DFT results

crystal & symmetry & system & method & remark & result & experiment \\
\hline
SrRu2P2 & I4/mmm & Ir substituting for Ru, 1 in 10 & r2SCAN & - & substitution energy 0.03 eV & - \\
rhombohedral U₂S₃OCl₄ & R3m, #160 & - & HSE06+D3(BJ) & - & volume 24.8 Å³ per atom & - \\
tetragonal ordered In₀.₇₅Al₀.₂₅As & P4̄m2, #115 & point defect V(As)⁰ (next to 2 Al and 2 In), 32 atoms per supercell, pure elements as reference & LDA & doubtful: it includes the strain energy of another functional's geometry & formation energy 3.18 eV & - \\
tetragonal NbNiSi & P4/nmm, #129 & point defect Ge(Si), 1 out of 8 & r2SCAN+rVV10 & - & substitution energy 0.71 eV & - \\
hexagonal TiPtGa & P6₃/mmc, #194 & point defect Zr(Ti), 1 out of 12 & r2SCAN & - & substitution energy -0.20 eV & - \\
tetragonal ordered Ba₀.₂₅Ca₀.₇₅Se(110) surface & P4/mmm, #123 & d_slab = 6.1 Å & EV93 & - & electron affinity 1.64 eV & - \\
tetragonal TaVRh₆ & P4/mmm, #123 & point defect Hf(Ta), 1 out of 4 & HSE06 & - & substitution energy -0.58 eV & - \\
tetragonal Ir₂Ni(001) surface & I4/mmm, #139 & d_slab = 10.8 Å & PBEsol & - & surface energy 3.43 J/m² & - \\
tetragonal Ru₂NiCuAl₄(100) surface & I4mm, #107 & d_slab = 4.0 Å & PBEsol & - & surface energy 2.18 J/m² & - \\
cubic CaYAuSn(110) surface & F4̄3m, #216 & d_slab = 12.9 Å & r2SCAN & - & density of states within about 0.2 eV of the Fermi level 0.343 states/eV per atom & - \\
trigonal Hf₅TaC₂ & P3m1, #156 & point defect Oᵢ⁰, 32 atoms/cell & r2SCAN & - & largest shift of a host atom 0.069 Å & - \\
CaMoO4 & C2/m & Lu substituting for Ca (site 1 of 2), 1 in 4 & DD-r2SCANH & - & calculated widest gap near the Fermi level 3.922 eV; calculated gap between filled and empty levels 1.710 eV; net spin moment of the cell 1 μB; largest spin moment on one atom 0.469 μB & undoped CaMoO4 (I41/a): band gap 3.87 eV (powder, optical band gap) \\
NiAg2Zn5 & I4/mmm & (100) surface, 8.0 Å film & r2SCAN & doubtful & density of states within about 0.2 eV of the Fermi level 0.286 states/eV per atom & - \\
KNaCdSnS4 & C2 & - & r2SCAN & - & volume 26.7 Å³ per atom & - \\
trigonal Ta₃MoSi₂C₆ & P3m1, #156 & point defect V(C)⁰ (site 2 of 6), 48 atoms per supercell, pure elements as reference & r2SCAN & - & formation energy 1.08 eV & - \\
monoclinic sodium hexafluorovanadate(III) & - & - & PBEsol & - & largest spin moment on one atom 1.602 μB & - \\
monoclinic Nb₆Mo & C2/m, #12 & - & PBEsol & - & density of states within about 0.2 eV of the Fermi level 1.219 states/eV per atom; shear modulus (Hill average) 34.26 GPa; Young's modulus (Hill average) 97.05 GPa; Poisson's ratio (Hill average) 0.416; longitudinal speed of sound in a polycrystal 5.141 km/s; transverse speed of sound in a polycrystal 1.947 km/s & - \\
ZrBrCl & - & point defect V(Cl)⁰ in a sheet, 36 atoms per supercell, pure elements as reference & PBEsol & - & formation energy 4.15 eV & - \\
monoclinic HfW₃Mo₄N₈ & Pm, #6 & - & optB88-vdW & doubtful: it includes the strain energy of another functional's geometry & formation energy -0.66 eV per atom & - \\
hexagonal TeAsCl & P6₃mc, #186 & - & HISS & - & calculated band gap 1.90 eV & - \\
Pd2In3 & P4/mbm & (100) surface, 10.9 Å film & PBEsol & - & work function 4.52 eV & - \\
4H-silicon carbide & - & point defect W(Si) (site 1 of 2), 1 out of 16 & r2SCAN & - & substitution energy 4.65 eV & - \\
orthorhombic NbW₃Mo₈(010) surface & Cmmm, #65 & d_slab = 14.1 Å & PBEsol & - & work function 4.14 eV & - \\
trigonal CaMg₂P₂O₈(101̄1) surface & P3̄, #147 & d_slab = 11.5 Å & HSE06 & - & calculated band gap 6.13 eV & - \\